Calculations on the (11-20) surface of CsAcS2 [R-3m] (6.6 Å film) with HSEsol yield an electron affinity of 1.73 eV. Calculations on Bi_Sn in BaHgSnS4 [Ama2] (on 1 of 4 sublattice sites) with WC yield a net spin moment of the cell of 0.927 μB and a largest spin moment on one atom of 0.148 μB. Calculations on K2TiBr4I2 [C2/m] with DFT (r2SCAN) yield a calculated band gap of 1.54 eV. Calculations on V_Na⁰ in NaPoSe2 [I41/amd] (pure-element reservoirs, 32-atom supercell) with hybrid DFT (HSE06) (remark: doubtful: it includes the strain energy of another functional's geometry) yield a defect formation energy of 2.45 eV. Calculations on Hg3PbTe4 [Pm-3m] with DFT (PBEsol) (remark: doubtful: the cell and its end members may not have kept one structure) yield an energy of mixing from PbTe and HgTe in the Fm-3m structure of 46.14 meV/atom. Calculations on GaAl4P2As3 [Imm2] with PET-OMat-S (machine-learned potential) yield an energy of formation of -0.50 eV/atom. With SevenNet-l3i5 (machine-learned potential), we obtain for MgCd2ZnSe4 [P3m1] a bulk modulus of 47 GPa. With DFT (r2SCAN), we obtain for the (100) surface of SrAu2P [I-4m2] (8.7 Å film) a surface energy of 0.79 J/m2. With HSEsol, we obtain for a free-standing 2D crystal of SiBiTe3 [P-31m] (1-layer slab) a calculated band gap of 1.91 eV. Measurements on bulk SiBiTe3 (R-3) find a band gap of 0.25 eV (infrared absorption edge). Calculations on Cd3Zn3Te4Se2 [Cm] with hybrid DFT (HSE06) yield an energy of formation of -0.65 eV/atom. With LAK, we obtain for N_O (5-fold site) in Ca6TiO8 [Fm-3m] (12.5% N substitution) (remark: doubtful: the cells may be in different spin or electronic states, so their differences needn't come from the stated change) a largest spin moment on one atom of 0.527 μB. With DFT (PBEsol), we obtain for the Ag2InGaSe2Te2 (1 0 0) surface [C2] (d_slab = 6.2 Å) (remark: doubtful: the cells may differ in a second way, such as a distortion that only some of them made, so their differences needn't come from the stated change) an ionization energy of 5.15 eV. Calculations on the La2Au2Al (1 0 0) surface [P4/mbm] (d_slab = 11.8 Å) with DFT (r2SCAN) yield a mean distance to the nearest neighbour of 2.898 Å, a distance between the film's outermost nuclei of 10.34 Å and a shortest distance between two atoms of 2.647 Å. With hybrid DFT (HSE06), we obtain for Sr_Ca in calcium wolframate [P2/c] (on 1 of 4 sublattice sites) a calculated widest gap near the Fermi level of 4.936 eV and a calculated gap between filled and empty levels of 4.936 eV. With hybrid DFT (HSE06), we obtain for the D022 niobium trialuminide (1 0 0) surface (d_slab = 9.6 Å) a density of states within about 0.2 eV of the Fermi level of 0.260 states/eV per atom. Calculations on Cr substituting for Si (site 3 of 4) in SnSi2N4 [Pm] (1 in 8) with DFT (r2SCAN) yield a net spin moment of the cell of 2 μB. With MACE-MPA-0 (machine-learned potential), we obtain for Ga13Pb2As12Sb3 [Cm] (dopants on nearby sites) an interaction energy of the pair (negative for attraction) of -0.124 eV. Calculations on Sb_Sn in La4Sn3 [I-43d] (on 1 of 12 sublattice sites) with PBEsol+D3(BJ) yield a density of states within about 0.4 eV of the Fermi level of 0.742 states/eV per atom. With r²SCAN+SOC, we obtain for the PdAuIn (11-20) surface [R-3m] (d_slab = 6.6 Å) a calculated band gap of 0.00 eV. With DFT (r2SCAN), we obtain for Hf8Sb3As [Amm2] a volume of 21.1 Å³/atom. Calculations on a neutral Nb vacancy (site 1 of 2) in Nb4GeSe8 [P-1] (26-atom cell, from the pure elements) with r²SCAN+rVV10 yield a defect formation energy of 3.42 eV. Calculations on Au2ZnAgPd4In4 [Cm] with DFT (r2SCAN) yield an energy of formation of -0.34 eV/atom. Calculations on BaNb7O9 [P4/mmm] with AM05 yield a density of states within about 0.4 eV of the Fermi level of 0.280 states/eV per atom. With DFT (r2SCAN), we obtain for Au substituting for Pt (6-fold site) in PuPt5 [F-43m] (1 in 20) (remark: not the ground state) a substitution energy of -0.58 eV. With HSEsol, we obtain for In_Au (6-fold site) in YPdAu4 [R3m] (on 1 of 16 sublattice sites) a density of states within about 0.4 eV of the Fermi level of 0.367 states/eV per atom. Calculations on Ti substituting for Zr in ZrAg2 [I4/mmm] (1 in 9) with BEEF-vdW yield a density of states within about 0.4 eV of the Fermi level of 0.591 states/eV per atom, a spin polarisation near the Fermi level of 5.28 %, a net spin moment of the cell of 0.403 μB and a largest spin moment on one atom of 0.795 μB. Calculations on Ga4P3Sb [Cm] with hybrid DFT (HSE06) yield a lattice constant a of 13.20 Å, a lattice constant b of 3.980 Å, a lattice constant c of 6.903 Å, a density of 4.590 g/cm³, a mean distance to the nearest neighbour of 2.393 Å and a β of the conventional cell of 100.0 °. Calculations on V_Sc⁰ (5-fold site) in Sc7As2Te2 [Imm2] (pure-element reservoirs, 33-atom supercell) with PET-OMAD-S (machine-learned potential) yield a defect formation energy of 1.80 eV. Calculations on ScTlGeBr6 [P312] with hybrid DFT (HSE06) yield a calculated smallest direct gap of 3.843 eV and a hole mass (harmonic mean over directions) of 2.883 m_e. With DFT (r2SCAN), we obtain for the Fe6PtPdNi2 (1 1 0) surface [P4mm] (d_slab = 7.5 Å) a work function of 4.61 eV. Calculations on the calcium orthosilicate (0 0 1) surface [C2/c] (d_slab = 14.9 Å) with HISS yield a calculated smallest direct gap of 6.399 eV. With r²SCAN+D3(BJ), we obtain for W3MoSe4Te4 [Pm] a density of states within about 0.4 eV of the Fermi level of 0.242 states/eV per atom.